compound & symmetry & system & functional & computed band gap [eV] & observed \\
\hline
LiNaTeO₄ & #26 & - & HSE06 hybrid DFT & 3.64 & - \\
Y2CI2 & P-3m1 & - & HSE06+D3 & 1.01 & - \\
SrZn₂O₃ (strontium zinc oxide) & #71 & - & r2SCAN meta-GGA & 1.87 & - \\
Tl₃TaO₄ (thallium tantalum oxide) & #173 & - & DD-r2SCANH with spin-orbit coupling & 4.00 & - \\
AgMgF₅ (silver magnesium fluoride) & #11 & - & HSE06 hybrid DFT & 3.50 & - \\
CaTe₂Br & #63 & - & r2SCAN+rVV10 & 0.00 & - \\
Rh4Cd3Sn & Im-3m & - & r2SCAN meta-GGA & 0.00 & - \\
RbKCoH5 & Pmmm & - & HSE06 hybrid DFT & 3.07 & - \\
TlGaCr₂O₈ (thallium gallium chromium oxide) & #12 & - & HSE06 hybrid DFT & 3.38 & - \\
zinc silicon phosphide & #33 & - & an optimally tuned hybrid with spin-orbit coupling & 2.32 & ZnSiP2 (I-42d): band gap = 2.13 eV (77 K, pseudodirect or indirect, weak, E perpendicular to c, possibly defect-related, absorption) \\
CsAuF3 & I4/mmm & - & r2SCAN+rVV10 & 0.89 & - \\
LaOI & P4/nmm & - & optB86b-vdW & 3.19 & optical gap = 4.82 eV (powder, diffuse reflectance edge) \\
Si₂N₂IBr & #7 & - & DD-r2SCANH with spin-orbit coupling & 5.49 & - \\
Ba3AsI3 & Pm-3m & - & HSE06 hybrid DFT & 1.36 & - \\
Cs₂PoO₃ & #173 & - & r2SCAN meta-GGA & 4.16 & - \\
Al₂Sr₃O₅Te & #198 & - & HSE06 hybrid DFT & 3.37 & - \\
rubidium germanium bromide & #33 & - & HSE06 hybrid DFT & 2.83 & RbGeBr3 (perovskite): band gap = 2.74 eV \\
lead sulfide & #12 & - & G0W0 with spin-orbit coupling & 1.02 & PbS (phase not stated): band gap = 0.41 eV (bulk crystal) \\
Th₂CeO₄S₂ & #139 & - & HSE06 hybrid DFT & 1.57 & - \\
RaPb₃ intermetallic & #194 & - & GGA-PBEsol & 0.00 & - \\
Sr₃Ga₂N₄ (strontium gallium nitride) & #52 & - & DD-RSH-CAM with spin-orbit coupling & 3.20 & - \\
WTeO₅ & #4 & - & HSE06 hybrid DFT & 3.50 & - \\
Ba₂LaTaO₆ (barium lanthanum tantalum oxide) & #12 & - & HSE06 hybrid DFT & 5.11 & - \\
Cu₂ZrBr₆ (copper zirconium bromide) & #8 & - & DD-r2SCANH with spin-orbit coupling & 3.61 & - \\
potassium cuprate(III) & #63 & - & HSE06 hybrid DFT & 2.97 & - \\
TaSr₂SbO₆ & #14 & - & DD-r2SCANH with spin-orbit coupling & 2.86 & - \\
Ga₂CaBr₅Cl & #62 & - & r2SCAN+rVV10 & 3.85 & - \\
NaK₂BP₂ & #72 & - & vdW-DF3-opt2 & 0.79 & - \\
K₄TeS₂ & #166 & - & HSE06 hybrid DFT & 2.42 & - \\
LuInS₂ (lutetium indium sulfide) & #166 & - & HSE06 hybrid DFT & 1.21 & - \\
K2CeBr6 & P-31m & - & r2SCAN+rVV10 & 1.44 & - \\
MoSi₂As₂ & #160 & no spin & HSE06 hybrid DFT & 0.75 & - \\